Calculated properties

- triclinic V$_{4}$O$_{7}$F$_{5}$ (space group P1): hybrid DFT (HSE06) (remark: without scattering by spins) BTE-calculated a-axis lattice thermal conductivity κ$_{L}$ at T = 300 K at the HSE06 level 2.90 W/(m K), b-axis lattice thermal conductivity at 300 K (HSE06, phonon BTE) 3.00 W/(m K), κ$_{L}$,c (300 K, BTE, HSE06) 2.38 W/(m K), average lattice thermal conductivity without isotope scattering at 300 K from the Boltzmann transport equation using HSE06 2.76 W/(m K), lattice contribution to the thermal conductivity at 300 K, maximum over all directions (Boltzmann transport, HSE06) 3.19 W/(m K)
- tetragonal Bi$_{2}$Ba$_{4}$O (space group I4mm): hybrid DFT (HSE06) BTE-calculated a-axis lattice thermal conductivity κ$_{L}$ at T = 300 K at the HSE06 level 1.46 W/(m K), b-axis lattice thermal conductivity at 300 K (HSE06, phonon BTE) 1.46 W/(m K), κ$_{L}$,c (300 K, BTE, HSE06) 0.68 W/(m K), cutoff MFP giving half of the total lattice thermal conductivity at 300 K by the BTE with the HSE06 hybrid functional 13.6 nm, average lattice thermal conductivity without isotope scattering at 300 K from the Boltzmann transport equation using HSE06 1.20 W/(m K), fraction of the scattering of heat-carrying phonons arising from four-phonon (4ph) processes in an HSE06 Boltzmann transport calculation at 300 K 14.0 %
- CuZn2GaS4 (space group I-42m): hybrid DFT (HSE06) BTE-calculated a-axis lattice thermal conductivity κ$_{L}$ at T = 300 K at the HSE06 level 14.40 W/(m K), b-axis lattice thermal conductivity at 300 K (HSE06, phonon BTE) 14.40 W/(m K), κ$_{L}$,c (300 K, BTE, HSE06) 15.52 W/(m K), cutoff MFP giving half of the total lattice thermal conductivity at 300 K by the BTE with the HSE06 hybrid functional 293.3 nm, average lattice thermal conductivity without isotope scattering at 300 K from the Boltzmann transport equation using HSE06 14.98 W/(m K), fraction of the scattering of heat-carrying phonons arising from four-phonon (4ph) processes in an HSE06 Boltzmann transport calculation at 300 K 14.5 %
- orthorhombic Ti$_{2}$Ca$_{3}$O$_{7}$ (space group Cmc2$_{1}$): hybrid DFT (HSE06) BTE-calculated a-axis lattice thermal conductivity κ$_{L}$ at T = 300 K at the HSE06 level 3.28 W/(m K), b-axis lattice thermal conductivity at 300 K (HSE06, phonon BTE) 3.58 W/(m K), κ$_{L}$,c (300 K, BTE, HSE06) 3.59 W/(m K), cutoff MFP giving half of the total lattice thermal conductivity at 300 K by the BTE with the HSE06 hybrid functional 16.8 nm, average lattice thermal conductivity without isotope scattering at 300 K from the Boltzmann transport equation using HSE06 3.49 W/(m K), fraction of the scattering of heat-carrying phonons arising from four-phonon (4ph) processes in an HSE06 Boltzmann transport calculation at 300 K 8.6 %
- scheelite SrWO4 (space group I41/a): hybrid DFT (HSE06) BTE-calculated a-axis lattice thermal conductivity κ$_{L}$ at T = 300 K at the HSE06 level 2.60 W/(m K), b-axis lattice thermal conductivity at 300 K (HSE06, phonon BTE) 2.60 W/(m K), κ$_{L}$,c (300 K, BTE, HSE06) 2.51 W/(m K), cutoff MFP giving half of the total lattice thermal conductivity at 300 K by the BTE with the HSE06 hybrid functional 14.8 nm, average lattice thermal conductivity without isotope scattering at 300 K from the Boltzmann transport equation using HSE06 2.58 W/(m K), fraction of the scattering of heat-carrying phonons arising from four-phonon (4ph) processes in an HSE06 Boltzmann transport calculation at 300 K 7.3 %; vs lab value: thermal conductivity = 3.133 W/(m K) (in the basal plane, 303.15 K, laser flash diffusivity with DSC specific heat), thermal conductivity = 2.948 W/(m K) (along c, 303.15 K, laser flash diffusivity with DSC specific heat)
- BaLu2O4 (space group Cmcm): hybrid DFT (HSE06) BTE-calculated a-axis lattice thermal conductivity κ$_{L}$ at T = 300 K at the HSE06 level 9.25 W/(m K), b-axis lattice thermal conductivity at 300 K (HSE06, phonon BTE) 5.95 W/(m K), κ$_{L}$,c (300 K, BTE, HSE06) 5.63 W/(m K), cutoff MFP giving half of the total lattice thermal conductivity at 300 K by the BTE with the HSE06 hybrid functional 25.0 nm, average lattice thermal conductivity without isotope scattering at 300 K from the Boltzmann transport equation using HSE06 6.96 W/(m K), fraction of the scattering of heat-carrying phonons arising from four-phonon (4ph) processes in an HSE06 Boltzmann transport calculation at 300 K 6.9 %
- NiTiF6 (space group R-3): hybrid DFT (HSE06) (remark: without scattering by spins) BTE-calculated a-axis lattice thermal conductivity κ$_{L}$ at T = 300 K at the HSE06 level 3.13 W/(m K), b-axis lattice thermal conductivity at 300 K (HSE06, phonon BTE) 3.13 W/(m K), κ$_{L}$,c (300 K, BTE, HSE06) 3.79 W/(m K), average lattice thermal conductivity without isotope scattering at 300 K from the Boltzmann transport equation using HSE06 3.36 W/(m K), lattice contribution to the thermal conductivity at 300 K, maximum over all directions (Boltzmann transport, HSE06) 3.79 W/(m K)
- orthorhombic V$_{2}$MnO$_{5}$ (space group Cmcm): hybrid DFT (HSE06) (remark: without scattering by spins) BTE-calculated a-axis lattice thermal conductivity κ$_{L}$ at T = 300 K at the HSE06 level 9.33 W/(m K), b-axis lattice thermal conductivity at 300 K (HSE06, phonon BTE) 8.38 W/(m K), κ$_{L}$,c (300 K, BTE, HSE06) 9.35 W/(m K), average lattice thermal conductivity without isotope scattering at 300 K from the Boltzmann transport equation using HSE06 9.02 W/(m K), lattice contribution to the thermal conductivity at 300 K, maximum over all directions (Boltzmann transport, HSE06) 9.35 W/(m K)
- tetragonal Cu$_{2}$SrS$_{2}$ (space group I4$_{1}$/amd): hybrid DFT (HSE06) BTE-calculated a-axis lattice thermal conductivity κ$_{L}$ at T = 300 K at the HSE06 level 1.49 W/(m K), b-axis lattice thermal conductivity at 300 K (HSE06, phonon BTE) 1.49 W/(m K), κ$_{L}$,c (300 K, BTE, HSE06) 1.49 W/(m K), cutoff MFP giving half of the total lattice thermal conductivity at 300 K by the BTE with the HSE06 hybrid functional 10.8 nm, average lattice thermal conductivity without isotope scattering at 300 K from the Boltzmann transport equation using HSE06 1.50 W/(m K), fraction of the scattering of heat-carrying phonons arising from four-phonon (4ph) processes in an HSE06 Boltzmann transport calculation at 300 K 23.0 %
- Hg4SeS3 (space group R3m): hybrid DFT (HSE06) (remark: without scattering by electrons; metallic, and in good metals electrons carry most of the heat; the lattice part leaves out scattering by electrons, so may be too high) BTE-calculated a-axis lattice thermal conductivity κ$_{L}$ at T = 300 K at the HSE06 level 1.22 W/(m K), b-axis lattice thermal conductivity at 300 K (HSE06, phonon BTE) 1.22 W/(m K), κ$_{L}$,c (300 K, BTE, HSE06) 1.33 W/(m K), average lattice thermal conductivity without isotope scattering at 300 K from the Boltzmann transport equation using HSE06 1.26 W/(m K), lattice contribution to the thermal conductivity at 300 K, maximum over all directions (Boltzmann transport, HSE06) 1.33 W/(m K)
- orthorhombic OsHo$_{3}$O$_{7}$ (space group C222$_{1}$): hybrid DFT (HSE06) (remark: without scattering by spins) BTE-calculated a-axis lattice thermal conductivity κ$_{L}$ at T = 300 K at the HSE06 level 2.04 W/(m K), b-axis lattice thermal conductivity at 300 K (HSE06, phonon BTE) 1.99 W/(m K), κ$_{L}$,c (300 K, BTE, HSE06) 3.09 W/(m K), average lattice thermal conductivity without isotope scattering at 300 K from the Boltzmann transport equation using HSE06 2.38 W/(m K), lattice contribution to the thermal conductivity at 300 K, maximum over all directions (Boltzmann transport, HSE06) 3.09 W/(m K)
- orthorhombic Ti$_{4}$BaO$_{9}$ (space group Pmmn): hybrid DFT (HSE06) BTE-calculated a-axis lattice thermal conductivity κ$_{L}$ at T = 300 K at the HSE06 level 3.36 W/(m K), b-axis lattice thermal conductivity at 300 K (HSE06, phonon BTE) 1.54 W/(m K), κ$_{L}$,c (300 K, BTE, HSE06) 1.89 W/(m K), cutoff MFP giving half of the total lattice thermal conductivity at 300 K by the BTE with the HSE06 hybrid functional 1.8 nm, average lattice thermal conductivity without isotope scattering at 300 K from the Boltzmann transport equation using HSE06 2.28 W/(m K), fraction of the scattering of heat-carrying phonons arising from four-phonon (4ph) processes in an HSE06 Boltzmann transport calculation at 300 K 11.7 %; vs lab value: thermal conductivity = 0.02 W/(cm K), or 2 W/(m K) (ceramic, 298 K)
- CuZn2V2O8 (space group P-1): hybrid DFT (HSE06) (remark: without scattering by spins) BTE-calculated a-axis lattice thermal conductivity κ$_{L}$ at T = 300 K at the HSE06 level 6.78 W/(m K), b-axis lattice thermal conductivity at 300 K (HSE06, phonon BTE) 5.82 W/(m K), κ$_{L}$,c (300 K, BTE, HSE06) 4.03 W/(m K), average lattice thermal conductivity without isotope scattering at 300 K from the Boltzmann transport equation using HSE06 5.57 W/(m K), lattice contribution to the thermal conductivity at 300 K, maximum over all directions (Boltzmann transport, HSE06) 7.17 W/(m K)
- monoclinic Mg$_{2}$Si$_{5}$N$_{8}$ (space group Cc): hybrid DFT (HSE06) BTE-calculated a-axis lattice thermal conductivity κ$_{L}$ at T = 300 K at the HSE06 level 11.49 W/(m K), b-axis lattice thermal conductivity at 300 K (HSE06, phonon BTE) 7.87 W/(m K), κ$_{L}$,c (300 K, BTE, HSE06) 13.55 W/(m K), cutoff MFP giving half of the total lattice thermal conductivity at 300 K by the BTE with the HSE06 hybrid functional 190.5 nm, average lattice thermal conductivity without isotope scattering at 300 K from the Boltzmann transport equation using HSE06 10.77 W/(m K), fraction of the scattering of heat-carrying phonons arising from four-phonon (4ph) processes in an HSE06 Boltzmann transport calculation at 300 K 7.9 %
- defect chalcopyrite ZnGa2Te4 (space group I-4): hybrid DFT (HSE06) BTE-calculated a-axis lattice thermal conductivity κ$_{L}$ at T = 300 K at the HSE06 level 4.88 W/(m K), b-axis lattice thermal conductivity at 300 K (HSE06, phonon BTE) 4.88 W/(m K), κ$_{L}$,c (300 K, BTE, HSE06) 5.99 W/(m K), cutoff MFP giving half of the total lattice thermal conductivity at 300 K by the BTE with the HSE06 hybrid functional 95.3 nm, average lattice thermal conductivity without isotope scattering at 300 K from the Boltzmann transport equation using HSE06 5.37 W/(m K), fraction of the scattering of heat-carrying phonons arising from four-phonon (4ph) processes in an HSE06 Boltzmann transport calculation at 300 K 8.8 %
- hexagonal TlZr$_{2}$N (space group P6$_{3}$/mmc): hybrid DFT (HSE06) (remark: without scattering by electrons; metallic, and in good metals electrons carry most of the heat; the lattice part leaves out scattering by electrons, so may be too high) BTE-calculated a-axis lattice thermal conductivity κ$_{L}$ at T = 300 K at the HSE06 level 14.89 W/(m K), b-axis lattice thermal conductivity at 300 K (HSE06, phonon BTE) 14.89 W/(m K), κ$_{L}$,c (300 K, BTE, HSE06) 5.43 W/(m K), average lattice thermal conductivity without isotope scattering at 300 K from the Boltzmann transport equation using HSE06 12.70 W/(m K), lattice contribution to the thermal conductivity at 300 K, maximum over all directions (Boltzmann transport, HSE06) 14.89 W/(m K)